First-principles data

According to LDA, V₄SeTe₇ (#156) (in the Mo₄SeTe₇ lattice) has a magnetization M of 0.25 μ_B/atom. At the PET-OMat-S+D3(BJ) (machine-learned potential) level, BiSbSe₂Te (#166) shows a mean atomic volume of 29.2 Å^3/atom. At the WC level, BiCrF₆ (#148) (remark: doubtful: it relaxed to a cell whose proportions differ from the given one's by over 8%) shows a largest atomic spin magnetic moment of 2.728 μB. According to r2SCAN, In₂Al₂AsSb₃ (#42) has a computed bandgap energy of 0.80 eV. At the optB86b-vdW level, Ca₂CrO₃Br (#129) (remark: not the ground state) shows a largest atomic spin magnetic moment of 2.660 μB. According to r2SCAN+SOC, VPdPt (#59) has a computed bandgap energy of 0.00 eV. At the PBEsol level, NbCo₂Al (#123) shows an enthalpy of formation of -0.38 eV atom⁻¹. According to BLYP, In₂VF₆ (#12) (collinear AFM, moments changing sign from one (010) plane to the next) has a largest atomic spin magnetic moment of 0.994 μB. At the r2SCAN level, W₅Co₂Ni₅ (#12) shows an enthalpy of formation of 0.16 eV atom⁻¹. At the SOGGA11 level, In3Al2P4As (R3m) shows a computed bandgap energy of 0.49 eV. According to rVV10, CS₂ (#136) (under an applied pressure of 1.5 GPa) has a lowest q = 0 optical phonon frequency ν_opt (minus sign if imaginary) of 74.11 cm⁻¹. According to HSE06, La₂Ir₄GaGe₃ (#115) has a computed bandgap energy of 0.00 eV. According to PBEsol, YScAu₂Pb₂ (#156) has an enthalpy of formation of -0.62 eV atom⁻¹. According to r2SCAN+D4, Sb₄Te₃ (#166) (-3% strain applied along the [112̄0] axis) has a ΔE vs. the undeformed cell of 4.710 meV atom⁻¹ and a stress along the uniaxial loading direction (positive for tension) of -1.588 GPa. According to PET-OMat-S (machine-learned potential), MoNi₃Si₅ (#156) has a mean atomic volume of 13.7 Å^3/atom. At the PBEsol level, Hf₄Ru₃Zn (#123) shows a stiffness matrix element C33 of 270.8 GPa, a stiffness matrix element C44 of 85.33 GPa, a ν_VRH of 0.290, a polycrystalline longitudinal sound velocity of 4.750 km s⁻¹, a shear sound speed (polycrystalline) of 2.582 km s⁻¹ and a θD from elastic constants of 335.3 K. At the r2SCAN level, HfSi (#65) shows a mean atomic volume of 17.5 Å^3/atom. Experimentally, HfSi (Pnma) has a volume of 16.97 Å³/atom (diffraction). According to PBEsol, RbKCl2F12 (R-3) (+1% biaxial strain in the (11-20) plane) (remark: doubtful) has a harmonic average of the effective mass of holes over crystal directions of 4.957 m₀. According to LDA, Sb₂As₂Te₃ (#6) (under an applied pressure of 1.5 GPa) has a D(E) averaged from about 0.4 eV below to about 0.4 eV above EF of 0.181 states/eV per atom. At the PET-OMAD-S (machine-learned potential) level, Cu2GeS2Te (Imm2) shows an enthalpy of formation of -0.25 eV atom⁻¹. According to HSE06, NaLa2TaO6 (P21/c) (-0.5% biaxial strain in the (001) plane) has a mean atomic volume of 13.8 Å^3/atom. According to r2SCAN, Pd₁₂Sn₃Sb (#42) has a computed bandgap energy of 0.00 eV. At the PET-OMat-S (machine-learned potential) level, La₂CoAg (#123) shows a total-energy difference E − E_P21/m of 53.32 meV atom⁻¹. According to PBEsol+DMFT, Ta₃NiO₈ (#8) has a max. long-lived d moment (PM state) of 1.883 μB and a largest instantaneous d-electron local moment of 1.921 μB.